First-principles data

Q: What does r²SCAN give for rhombohedral Al1 B1 N2(11-20) surface (space group R3m) (5.7-Å-thick slab) (remark: doubtful: the cells may differ in a second way, such as a distortion that only some of them made, so their differences needn't come from the stated change)?
A: The calculated Eg (direct) is 3.332 eV.

Q: What does rVV10 give for a sheet of β-InSe (space group P63/mmc) (3 layers)?
A: The calculated Eg (direct) is 0.802 eV.
In the lab, bulk InSe (P63/mmc) shows a band gap of 1.34 eV (12 K, photoluminescence).

Q: What does r²SCAN give for trigonal Cd1 Mg2 O6 Zn3(10-10) surface (space group P31m) (14.9-Å-thick slab)?
A: The calculated Eg (direct) is 1.921 eV.

Task: estimate the PBE result for wurtzite BeO (space group P63mc).
Answer: calculated Eg (direct) 7.559 eV
As measured, it has a band gap of 10.6 eV (wurtzite).

Q: What does LDA give for a sheet of PbSnS2 (space group P21/m) (3 layers) (remark: doubtful: the cells may differ in a second way, such as a distortion that only some of them made, so their differences needn't come from the stated change)?
A: The calculated Eg (direct) is 1.106 eV.

Task: estimate the HSE06@PBE result for a nanosheet of orthorhombic GeSe (3-layer stack).
Answer: calculated Eg (direct) 1.389 eV
As measured, GeSe (Pnma) has a smallest direct gap of 1.52 eV (nanostructure, 4 layers, diffuse reflectance).

Q: What does optB86b-vdW give for trigonal Cd2 Mg1 S3(11-20) surface (space group P3m1) (8.2-Å-thick slab)?
A: The calculated Eg (direct) is 2.113 eV.

Task: estimate the HSE06 result for monoclinic ordered SnS1.75Se0.25 (space group Pm).
Answer: calculated Eg (direct) 2.108 eV

Task: estimate the PBEsol result for the (0 0 1) face of wulfenite (PbMoO4) (space group I41/a) (6.0-Å-thick slab).
Answer: calculated Eg (direct) 3.171 eV

Task: estimate the HSE06@PBE result for a nanosheet of monoclinic Bi3 Sb1 Te6 (space group Pm) (2-layer stack).
Answer: calculated Eg (direct) 0.786 eV

Task: estimate the HSE06 result for hexagonal-diamond Ge(0001) surface (space group P63/mmc) (slab thickness 16.8 Å, H-passivated).
Answer: calculated Eg (direct) 0.530 eV

Task: estimate the PBEsol result for the (100) surface of BiPO4 (space group Cmcm) (10.5 Å film).
Answer: calculated Eg (direct) 3.271 eV

Q: What does PBE+D3(BJ) give for the (11-20) surface of InGaNAs (space group P3m1) (7.6 Å film)?
A: The calculated Eg (direct) is 0.545 eV.

Task: estimate the HSE06@PBE result for a sheet of ZrSn3S8 (space group P2/m) (1 layer).
Answer: calculated Eg (direct) 2.257 eV

Q: What does TPSS give for the (010) surface of GeSnO4 (space group Cmmm) (13.3 Å film)?
A: The calculated Eg (direct) is 1.286 eV.

Task: estimate the r2SCAN+rVV10 result for a nanosheet of orthorhombic Br1 In1 O1 (space group Pmmn) (1L nanosheet).
Answer: calculated Eg (direct) 3.007 eV